Crystal & Symmetry & System & Functional & Remark & Result & lab value \\
\hline
B$_{3}$PAsSb & P3m1, No. 156 & - & PBE & - & theoretical density 4.908 g/cm3; mean nearest-neighbour distance 2.057 Å; a 3.458 Å; unit-cell parameter c 8.497 Å; average B-site bond length (4 nearest neighbors) 2.122 Å & - \\
In$_{2}$BiSbS$_{4}$ & C2/m, No. 12 & - & PET-OMat-S (machine-learned potential) & without LO-TO splitting & highest Γ-point phonon frequency 225 cm^-1 & - \\
CuAu-type NiPt & - & - & r2SCAN & - & DOS within ~0.2 eV of E$_{F}$ 0.997 states/eV per atom; Fermi-surface average of v$_{F}$ 4.272 10⁵ m/s; spin polarisation near the Fermi level -61.83 %; maximum site-projected spin moment 0.971 Bohr magnetons & Ni0.5Pt0.5 (alloy, Fm-3m): ordered moment 0.28 μB (for Ni, magnetic diffuse neutron scattering) \\
WMo$_{3}$S$_{4}$Te$_{4}$ & P3m1, No. 156 & -1.5% uniaxial strain along [11-20] & rev-vdW-DF2 & - & mean lateral strain ε$_{lat}$ 0.295 % & - \\
NbWO$_{4}$ & Pmn2$_{1}$, No. 31 & +3.6% biaxial strain in the (001) plane & PBEsol & - & DOS within ~0.4 eV of E$_{F}$ 0.477 states/eV per atom & - \\
Ga2TeSe & R3m & -3.6% biaxial strain in the (0001) plane & LDA & - & lowest optical phonon frequency at Γ (imaginary shown as negative) 50.25 cm^-1 & - \\
MoCo2NiSi8 & R3m & - & SCAN & doubtful: it includes the strain energy of another functional's geometry & E$_{f}$ -0.3 eV/atom & - \\
CoMo & Pm$\bar{3}$m, No. 221 & on the lattice of WMo & AM05 & doubtful & Fermi-surface average of v$_{F}$ 2.796 10⁵ m/s & - \\
HfVSe4 & P2/m & +1.5% biaxial strain in the (100) plane & PBE+D3(BJ) & doubtful: the average over energy may be far from the value at the Fermi level itself, and can even change the other way & DOS within ~0.2 eV of E$_{F}$ 0.482 states/eV per atom; spin polarisation near the Fermi level 76.39 % & - \\
Fe$_{2}$PtNi$_{5}$ & Pmm2, No. 25 & +1% uniaxial strain along [001] & PBEsol & - & atomic volume 11 A^3/atom & - \\
Bi$_{4}$SSe$_{5}$ & - & two-dimensional crystal & PBEsol & - & IP 5.9 eV & - \\
W$_{4}$Mo & R$\bar{3}$m, No. 166 & +1% biaxial strain in the (0001) plane & PBEsol & without LO-TO splitting & highest Γ-point phonon frequency 240 cm^-1 & - \\